Compound, Space group, System, Theory, Remark, Result, measured
K2CuAs (010), Cmcm, slab thickness = 11.4 Å, DFT-PBE, -, surface energy 0.6 J/m2, -
AuReO4, I41/a, -, MACE-MPA-0 (machine-learned potential), -, volume 15 Å³/atom, -
RuIr5, C2/m, -, DFT (LDA), -, density of states within about 0.2 eV of the Fermi level 0.828 states/eV per atom, -
TaCrAlC, P-3m1, "Ti substituting for Ta, 12.5% Ti", DFT-PBEsol, "doubtful: the average over energy may be far from the value at the Fermi level itself, and can even change the other way", density of states within about 0.4 eV of the Fermi level 0.569 states/eV per atom, -
Pb6S5Se, C2/m, -, DFT-PBEsol, -, shear modulus (Hill average) 32.40 GPa; Young's modulus (Hill average) 82.16 GPa; Poisson's ratio (Hill average) 0.268; longitudinal speed of sound in a polycrystal 3.603 km/s; transverse speed of sound in a polycrystal 2.029 km/s; elastic Debye temperature 226.7 K, -
NbS2 (niobium disulphide), -, "neutral missing S atom (v_S) in a sheet, 36-atom supercell, S-rich conditions", DFT (LDA), doubtful, formation energy 1.8 eV, -
Cu2TlSe2, I4/mmm, "(100) surface, 5.7 Å film", r2SCAN+SOC, -, work function 5.3 eV, -
Hf2Zr2Te5Se3, -, nanosheet, hybrid DFT (HSE06), doubtful: this k-mesh is coarse for a metal, work function 4.9 eV, -
β-Sn-type indium(III) antimonide (100), -, slab thickness = 8.7 Å, DFT (LDA), -, work function 4.6 eV, InSb (F-43m): work function = 4.62 eV
NiGa2Se4, I-42m, -, DFT-PBE, -, computed band gap 0.0 eV, -
MgZnS2, P-4m2, -, DFT-PBE, -, volume 22 Å³/atom, -
Ni3In2Sb2, Cm, "Co substituting for Ni (Co_Ni) (next to 3 In, 2 Ni and 3 Sb), 16.7% Co doping", DFT-PBEsol, -, density of states within about 0.4 eV of the Fermi level 0.571 states/eV per atom, -
dhcp aluminum, -, "neutral Al self-interstitial (Al_i), 36-atom supercell, elemental reference states", DFT-PBEsol, doubtful, formation energy 3.1 eV, -
Co2NiSi6 (10-10), P-3m1, slab thickness = 13.2 Å, DFT-PBEsol, doubtful: it includes the strain energy of another functional's geometry, surface energy 2.1 J/m2, -
MoPtS3Se, Pm, -, r2SCAN+rVV10, -, density of states within about 0.2 eV of the Fermi level 0.222 states/eV per atom; largest spin moment on one atom 0.182 μB, -
TaMoCo6, P4/mmm, "Sc substituting for Ta, 1 in 4", DFT (r2SCAN), -, density of states within about 0.4 eV of the Fermi level 0.817 states/eV per atom, -
CdZnSe2 (11-20), R3m, slab thickness = 8.3 Å, HSE06@PBE, -, electron affinity 3.9 eV, -
InGaSe2, Pm, "nanosheet, 1 monolayer", HSE06@PBE, -, electron affinity 3.9 eV, -
CuGaPCl (11-20), R3m, slab thickness = 3.9 Å, DFT-PBE, -, electron affinity 3.4 eV, -
MoO3-II, P21/m, -, GLLB-SC, -, computed band gap 3.4 eV, "MoO3 (orthorhombic, Pnma): band gap = 3.03 eV (powder, UV-vis diffuse reflectance)"
HfTaZr2Fe8, P3m1, -, DFT-PBEsol, -, volume 13 Å³/atom, -
Ga4PAs2Sb (010), Cm, slab thickness = 4.1 Å, DFT-PBE, -, mean distance to the nearest neighbour 2.413 Å; distance between the film's outermost nuclei 3.146 Å; shortest distance between two atoms 2.317 Å, -
Ti2SiGe (11-20), P-6m2, slab thickness = 5.2 Å, DFT (LDA), -, work function 3.8 eV, -
Ga2AlSb3 (110), C2221, slab thickness = 5.8 Å, HSE06@PBE, -, computed band gap 0.6 eV, -
SnGe2N4, P21/m, -, MACE-MPA-0+D3(BJ) (machine-learned potential), -, volume 14 Å³/atom, -
InAl2As3, P3m1, "neutral Al vacancy (site 2 of 2), 24-atom cell", PBE0, doubtful, net spin moment of the cell 0.500 μB; largest spin moment on one atom 0.058 μB, -
LuAuSn, F-43m, -, DFT-PBE, -, highest zone-centre vibration of the computed cell 150.8 cm⁻¹, -
TaNbP2 (010), Imm2, slab thickness = 6.6 Å, DFT-PBE, doubtful: it includes the strain energy of another functional's geometry, surface energy 2.7 J/m2, -
KBiS2, R-3m, -, DFT (LDA), -, computed widest gap near the Fermi level 1.227 eV; computed gap between filled and empty levels 1.227 eV, "optical gap = 1.55 eV (at room temperature, by diffuse reflectance, on a powder)"
MoRh, P-6m2, "(11-20) surface, 5.5 Å film", DFT-PBE, -, density of states within about 0.2 eV of the Fermi level 1.166 states/eV per atom, -
LiMgN (lithium magnesium nitride), Pnma, "(001)-oriented surface, slab thickness = 5.0 Å", DFT-PBEsol, -, work function 2.7 eV, -
Ag3Zn (111), Pm-3m, slab thickness = 4.6 Å, DFT-PBE, -, surface energy 0.9 J/m2, -